Computed values

With hybrid DFT (HSE06), we obtain for rhombohedral NaLuAs2O6 (R3) a calculated minimum direct energy gap of 2.436 eV.

With hybrid DFT (HSE06), we obtain for hexagonal NiGaO3 (P63/mmc) (under biaxial strain of +1% in the (11-20) plane) (remark: doubtful) a calculated energy band gap of 1.75 eV.

Calculations on monoclinic ordered In0.25Al0.75As0.75P0.25 (Pm) with PET-MAD-S 1.6 (machine-learned potential) yield a mean atomic volume of 23.6 A^3/atom.

With PET-MAD-S 1.6+D3(BJ) (machine-learned potential), we obtain for cubic YGaF6 (Fm-3m) (+2% equibiaxial strain in (001), other strain components zero) an energy relative to the unstrained structure of 10.14 meV atom⁻¹ and a direction-averaged in-plane stress σip (positive for tension) of 4.641 GPa.

Calculations on GaBP2 (P3m1) with MN15-L yield a calculated energy band gap of 0.42 eV.

Calculations on monoclinic Ag2HgGeS3Te (Cm) with DFT (r2SCAN) yield a lowest q = 0 optical phonon frequency ν_opt (minus sign if imaginary) of 17.80 cm-1.

With M06-2X, we obtain for orthorhombic LaMoN3 (Ama2) a calculated energy band gap of 4.66 eV.

Calculations on monoclinic Cd3In3P3Se2S (Cm) (external pressure of 1 GPa) with DD-r²SCANH yield a calculated minimum direct energy gap of 1.762 eV.

With DFT (r2SCAN), we obtain for Mg2SiO4 (P-3m1) (remark: without LO-TO splitting) an ω_max(Γ) of 983 cm-1. When Mg2SiO4 (spinel, Fd-3m) is measured, the highest zone-centre phonon is 837 cm⁻¹ (powder, micro-Raman).

With rMS-RPBEl, we obtain for trigonal BaMoAsO6 (P312) a mean atomic volume of 15.1 A^3/atom.

Calculations on rhombohedral Na3MoO3F3 (R3) with DFT (PBEsol) yield a mean atomic volume of 13.3 A^3/atom. When Na3MoO3F3 (R3) is measured, the volume is 13.31 Å³/atom (diffraction).

Calculations on orthorhombic BaPb3Se4 (Cmmm) with BEEF-vdW (remark: doubtful) yield an electron effective mass of 0.18 m_0.